First-principles data

HfNbSe8Zr2 [C2/m, no. 12], (100)-plane biaxial strain: +2% by r²SCAN+rVV10 → volume 25.2 Å³/atom
ScCuTe2 [R3m] by rMS-RPBEl → volume 26.7 Å³/atom
ordered LaAs0.5Sb0.5 [R-3m, no. 166] by r²SCAN → volume 32.5 Å³/atom
Ti2Ag [I4/mmm], -1.5% uniaxial strain along [001] by PBEsol → volume 16.6 Å³/atom
PdPtRhY [Pmmm, no. 47] by r²SCAN+SOC → volume 16.8 Å³/atom
ordered MgSe0.25Te0.75 [P-4m2, no. 115] by r²SCAN (remark: doubtful: two programs disagree under PBEsol) → volume 31.8 Å³/atom
CdMg2O4Zn [I-42m, no. 121] by r²SCAN+D3(BJ) → volume 12.7 Å³/atom
AgPtW [P4/nmm, no. 129], (001)-plane biaxial strain: +1.2% by PBEsol → volume 15.9 Å³/atom
TiZr2 [I4/mmm, no. 139] by OFR2 → volume 20.6 Å³/atom
CHfSW [P-6m2, no. 187] by vdW-DF2 → volume 15.1 Å³/atom
Ag3S4Ti [P-43m, no. 215] by PBEsol → volume 25.9 Å³/atom
BaPd2SrZn2 [P-3m1, no. 164] by WC → volume 24.3 Å³/atom
rocksaline MgMoN2 by SCAN → volume 9.6 Å³/atom; vs expt.: volume = 9.68 Å³/atom (298 K, diffraction)
Na3LuI6 [R3] by PBEsol → volume 37.3 Å³/atom
half-Heusler GeIrTa by PET-OMAD-S (machine-learned potential) → volume 17.7 Å³/atom
Nb2PtS4Se2 [C2/m, no. 12] by vdW-DF-C09 → volume 19.4 Å³/atom
HfRh2Zn [Pmmm, no. 47] by PBEsol → volume 15.0 Å³/atom
ScC3O6H3 [R3m, no. 160] by MACE-MPA-0 (machine-learned potential) → volume 9.1 Å³/atom
AlIn3Y6Zn2 [I4mm, no. 107] by PET-OMat-S (machine-learned potential) → volume 24.9 Å³/atom
ordered Mo0.5W0.5Si2 [Cmmm, no. 65] by rev-vdW-DF2 → volume 13.7 Å³/atom
CdLiPTe4 [I-4, no. 82] by r²SCAN → volume 34.2 Å³/atom
AlF6NaSr [P312, no. 149] by HSE06 → volume 14.1 Å³/atom; vs expt.: AlF6NaSr (Pna21): volume = 12.72 Å³/atom (diffraction)
Co2LaTi2 [Fmmm, no. 69] by PBEsol → volume 17.1 Å³/atom
ordered Sn0.5Ge1.5C [Cm, no. 8], pressure: 2 GPa by LDA → volume 15.4 Å³/atom
rocksalt NY [Fm-3m, no. 225], (001)-plane biaxial strain: +1% by r²SCAN → volume 14.9 Å³/atom; vs expt.: unstrained NY (Fm-3m): volume = 14.50 Å³/atom (diffraction)
FeNiPd7 [Fmm2, no. 42] by r²SCAN+rVV10 → volume 14.1 Å³/atom
Ge2MnSeTe2 [P3m1, no. 156] by rVV10 (remark: not the ground state) → volume 26.1 Å³/atom
L12 Ir3Ta, pressure: 8 GPa by HSE06 → volume 14.3 Å³/atom; vs expt.: Ir3Ta (Pm-3m) at ambient pressure: volume = 14.70 Å³/atom (diffraction)
Cd3ZnS4 [P3m1] by HISS → volume 23.7 Å³/atom
GeTaV [Fmmm, no. 69] by PBEsol → volume 15.3 Å³/atom
Cs2I6Po [I4/m, no. 87], (001)-plane biaxial strain: +1.5% by PBEsol → volume 45.1 Å³/atom; vs expt.: unstrained Cs2I6Po (Fm-3m): volume = 45.52 Å³/atom (diffraction)
AgAlCdMnO4 [I-4, no. 82] by PBEsol → volume 13.4 Å³/atom